Calculated properties

crystal  space group  case  functional  remark  result  experiment
ScAlGa6O12  P1  -  HSE03  doubtful: it includes the strain energy of another functional's geometry  energy of mixing from ScGa3O6 and AlGa3O6 in the Cm structure 2.250 meV/atom  -
corundum-type Ti2O3(0001) surface  R-3c  9.3 Å slab  DFT-PBE  -  density of states within about 0.2 eV of the Fermi level 1.016 states/eV per atom  -
CuInSnO4  Imma  neutral In-on-Cu antisite defect, cell size N_atoms = 28  DFT-PBEsol  -  density of states within about 0.4 eV of the Fermi level 0.189 states/eV per atom; spin polarisation near the Fermi level -18.02 %; net spin moment of the cell 0.754 μB; largest spin moment on one atom 0.336 μB  -
MnNi2Si  Fm-3m  neutral Mn-on-Si antisite, 32-atom cell, from the pure elements  DFT-PBEsol  -  formation energy 2.0 eV  -
ScGaAlN3  P3m1  (11-20) surface, 9.2 Å film  DFT-PBE  -  electron affinity 3.3 eV  -
rutile GeO2(001) surface  P42/mnm  8.7 Å slab  GLLB-SC  -  computed band gap 2.7 eV  bulk GeO2 (rutile, P42/mnm): band gap = 4.6 eV (single crystal, spectroscopic ellipsometry)
η-Hf3N2  R-3m  Nb on the Hf site (3-fold site), 1 in every 21 substituted  DFT-PBE  -  density of states within about 0.4 eV of the Fermi level 0.353 states/eV per atom  -
α-ZrSi  -  -1.6% biaxial strain in the (001) plane  revPBE  -  density of states within about 0.4 eV of the Fermi level 0.300 states/eV per atom  -
Mn2PdNi  -  film with its surfaces parallel to the (110) planes, ~8 Å thick, indexed on the ordered crystal's axes, outermost Mn replaced by Co  DFT (r2SCAN)  -  work function 4.7 eV  -
Ta2MoO8  -  2D sheet  DFT (r2SCAN)  doubtful  hole mass (harmonic mean over directions) 5.063 m_e  -
HfO2(100) surface  Pca21  10.4 Å slab  DFT-PBEsol  -  surface energy 1.6 J/m²  -
1T-PtSe2  P-3m1  -  PBE+D3(BJ)  -  volume 20 Å³ per atom  volume = 20.18 Å³/atom (diffraction)
YScN2(010) surface  C2/m  6.6 Å slab  DFT-PBEsol  -  ionization energy 3.1 eV  -
HfZrN2  P-6m2  -  DFT-PBE  -  density of states within about 0.2 eV of the Fermi level 0.258 states/eV per atom  -
BiScSeTe2  -  neutral Te vacancy (next to 1 Bi and 2 Sc) in a sheet, 20-atom cell  DFT-PBE  doubtful  ionization energy 4.8 eV  -
hcp Ag(10-10) surface  P63/mmc  12.4 Å slab  DFT (LDA)  doubtful: it includes the strain energy of another functional's geometry  surface energy 1.2 J/m²  Ag (Fm-3m): mean surface energy = 1.13 J/m²
MgZn2O3  P3m1  neutral Zn-site vacancy (site 4 of 4), cell size N_atoms = 36  DFT (r2SCAN)  -  mean outward shift of the defect site's first shell of neighbours 0.235 Å; largest shift of a host atom 0.245 Å  -
In3GaTe2Se2  Cm  2D sheet, 1-layer  PBE+D3(BJ)  -  computed smallest direct gap 1.247 eV  -
SnSiO4  P21212  -  DFT (r2SCAN)  -  volume 10 Å³ per atom  -
Heusler TiRu2Al  Fm-3m  Zn on the Al site, 1 in every 8 substituted  DFT (LDA)  doubtful  density of states within about 0.4 eV of the Fermi level 0.751 states/eV per atom  -
Zr4C3N  R-3m  -  DFT (LDA)  -  density of states within about 0.2 eV of the Fermi level 0.165 states/eV per atom  -
CoFe2O4  Fd-3m  Cr substituting for Co, 25% Cr  DFT-PBEsol  doubtful: differences from other cells or methods may come from unequal k-meshes, smearings or other settings  net spin moment of the cell 13.2 μB  -
NiAlF5  C2/m  -  DFT-PBEsol  doubtful  computed gap between filled and empty levels 0.807 eV  -
tetragonal PtS  -  N on the S site, 1-in-16 doping, with -1% equibiaxial strain parallel to (001)  SevenNet-l3i5 (machine-learned potential)  -  substitution energy 3.3 eV  -